r²SCAN+rVV10 gives ScSb₃S₆ (space group R3̄) a volume per atom of 25.7 Å³ per atom. HSE06 predicts that In₃GaO₆ (space group Ia3̄) has a volume per atom of 12.2 Å³ per atom. r²SCAN0 predicts that Mg₂GeO₄ (space group Cmc2₁) has a volume per atom of 9.2 Å³ per atom. Experimentally, Mg2GeO4 (Fd-3m) has a volume of 10.01 Å³/atom (diffraction). r2SCAN predicts that PtPb (space group P6₃/mmc) has a volume per atom of 22.3 Å³ per atom. Measurements on it find a volume of 21.49 Å³/atom (diffraction). HSE06 predicts that GaAlS3 (space group Cc) has a volume per atom of 22.2 Å³ per atom. HSEsol gives In₄Se₃ (space group Pnnm) a volume per atom of 27.2 Å³ per atom. r²SCAN+rVV10 predicts that KBaZn4As4 (space group P4/mmm) has a volume per atom of 22.7 Å³ per atom. r2SCAN gives TaMn₂B₄ (space group Immm) a volume per atom of 8.8 Å³ per atom. r2SCAN gives Mn₂GeO₆ (space group P3̄1m) a volume per atom of 9.0 Å³ per atom. HSE06+D3 predicts that CrO3 (space group Ama2) has a volume per atom of 14.2 Å³ per atom. Measurements on it find a volume of 14.71 Å³/atom (diffraction). r2SCAN predicts that CaFeTeO₆ (space group C2) has a volume per atom of 12.6 Å³ per atom. r2SCAN predicts that NaScHfO₄ (space group Pmc2₁) has a volume per atom of 12.1 Å³ per atom.